How well do first-principles methods describe hexagonal BaAl2O4 (P63)?

Band gap: calculated: TASK 6.73 eV; r²SCAN 4.76 eV; HSE06 5.80 eV; r²SCAN+rVV10 4.68 eV; r²SCANh 5.60 eV | experiment: 6.5 eV (optical gap, roughly, at 10 K, by ultraviolet excitation spectroscopy, on a powder)
Volume: calculated: r²SCANh 14.78 Å³/atom; HSE06 14.86 Å³/atom; r²SCAN+rVV10 14.71 Å³/atom; r²SCAN 14.86 Å³/atom | experiment: 14.95 Å³/atom (diffraction)